Task: estimate the MACE-MPA-0 (machine-learned potential) result for delafossite AlCuO2 [R-3m].
Answer: maximum zone-centre phonon frequency ω_max of the modelled cell 722.4 cm^-1

Q: What does DFT (PBE) give for tetragonal RuTaN [P4/nmm]?
A: The density of states N(E) averaged over approximately EF ± 0.4 eV is 0.690 states/eV per atom.

Task: estimate the DFT (PBEsol) result for a neutral Si vacancy in AlNbCSi [R3m] (28-atom cell).
Answer: density of states N(E) averaged over approximately EF ± 0.4 eV 0.335 states/eV per atom

Task: estimate the DFT (PBE) result for Co2Si-type Ni2Ge.
Answer: unit-cell edge length a 5.159 angstrom, lattice constant b 3.839 angstrom, unit-cell edge length c 7.274 angstrom, density ρ 8.762 g/cm³, mean nearest-neighbour (NN) spacing 2.393 angstrom and minimum atomic pair distance r_min 2.375 angstrom

Q: What does RPBE give for Au substituting for Cd (site 4 of 4) in Cd4S3Se [P3m1] (6.25% Au) (remark: doubtful)?
A: The total spin moment per cell is 0.450 Bohr magnetons and the maximum local spin moment is 0.118 Bohr magnetons.

Q: What does DFT (PBEsol) give for a neutral native molybdenum interstitial in orthorhombic Mo3WTe8 [Pmm2] (supercell size: 24 atoms, reference: pure elements) (remark: doubtful: it includes the strain energy of another functional's geometry)?
A: The ΔEf is 2.58 eV.

Q: What does DFT (PBE) give for a chromium-for-molybdenum substitution (site 2 of 2) in tetragonal Al2Fe3Mo3C2 [P-4m2] (8.33% Cr doping)?
A: The density of states N(E) averaged over approximately EF ± 0.4 eV is 0.846 states/eV per atom, the spin polarization ratio near the Fermi energy is -22.45 %, the total spin moment per cell is 20.52 Bohr magnetons and the maximum local spin moment is 1.706 Bohr magnetons.

Task: estimate the DFT (PBE) result for a (100)-oriented surface of orthorhombic PtGe2 [Pnnm] (5.8 Å thick film).
Answer: mean nearest-neighbour (NN) spacing 2.456 angstrom, separation of the film's two opposite outermost atomic planes 4.850 angstrom and minimum atomic pair distance r_min 2.453 angstrom

Q: What does HSE06 hybrid DFT give for trigonal Sn2ScSbSe5 [P3m1]?
A: The calculated energy gap is 0.70 eV.

Q: What does DFT (PBEsol) give for trigonal ZnCd3Se4 [P3m1]?
A: The unit-cell edge length a is 4.216 angstrom and the unit-cell edge length c is 13.90 angstrom.

Q: What does TPSS give for Si substituting for Al (site 1 of 3) in Ti2Al5 [R-3m] (20% Si)?
A: The density of states N(E) averaged over approximately EF ± 0.4 eV is 0.667 states/eV per atom.

Task: estimate the PET-OMat-S (machine-learned potential) result for orthorhombic Al5PSb4 [Imm2].
Answer: shear modulus (VRH average) 30.78 GPa, VRH Young's modulus 77.39 GPa, maximum zone-centre phonon frequency ω_max of the modelled cell 395.0 cm^-1, Poisson's ratio (Hill) 0.257, HV (empirical estimate) 4.648 GPa and isotropic aggregate VP 4.936 km s⁻¹

Task: estimate the DFT-LDA result for Ta substituting for Sn in SnSi2Ge3 [Cm] (1 in 5) (remark: doubtful: the moment doesn't fit the electron count, so bands are partly filled on this k-mesh).
Answer: total spin moment per cell 0.856 Bohr magnetons and maximum local spin moment 0.424 Bohr magnetons

Task: estimate the DFT (PBEsol) result for a zinc-for-indium substitution in TlSe-type InTlSe2 (1-in-8 replacement).
Answer: substitution energy 0.56 eV

Q: What does DFT-LDA give for a (0001)-oriented surface of beta-Si3N4 [P63/m] (4.4 Å thick film)?
A: The ionization energy is 6.28 eV.

Task: estimate the DFT (PBEsol) result for a neutral phosphorus vacancy in hexagonal WP [P-6m2] (36-atom host supercell).
Answer: density of states N(E) averaged over approximately EF ± 0.4 eV 0.461 states/eV per atom

Q: What does rSCAN give for the (100) surface of YNbO4 [P21] (10.2 Å film)?
A: The ionization energy is 7.15 eV.

Task: estimate the rigid-ion Morse (force field) result for monoclinic Al4GeO8 [C2/m].
Answer: volume 9.6 Å^3/atom

Q: What does HSE06@PBE give for a neutral oxygen vacancy (site 2 of 2) in tetragonal Au4CaSrO8 [I-4] (28-atom host supercell)?
A: The calculated largest energy gap near the Fermi level is 2.237 eV and the calculated occupied-unoccupied gap is 2.237 eV.

Q: What does HSE06@PBE give for a two-dimensional structure of Mo3Se5S (remark: doubtful)?
A: The electron affinity χ is 3.63 eV.

Q: What does DFT (PBEsol) give for a sheet of Sb2SeTe2?
A: The unit-cell edge length a is 4.157 angstrom and the vertical height h between the lowest and highest atoms is 7.223 angstrom.

Q: What does DFT (PBE) give for the (111) surface of NiCu2 [Fm-3m] (12.7 Å film)?
A: The E_surf is 1.04 J m⁻².

Task: estimate the DFT (PBEsol) result for the (10-10) surface of NaLi6Sc [R-3m] (7.2 Å film).
Answer: density of states N(E) averaged over approximately EF ± 0.2 eV 0.867 states/eV per atom

In experiments on Co (cubic close-packed (fcc), nanocrystalline, Fm-3m), the ordered moment is 1.8 μB (film, 21.6 nm, for Co, 300 K, SQUID magnetometry).
Q: What does DFT (PBEsol) give for cubic Co [Fm-3m]?
A: The density of states N(E) averaged over approximately EF ± 0.4 eV is 1.148 states/eV per atom, the spin polarization ratio near the Fermi energy is -60.62 % and the maximum local spin moment is 1.622 Bohr magnetons.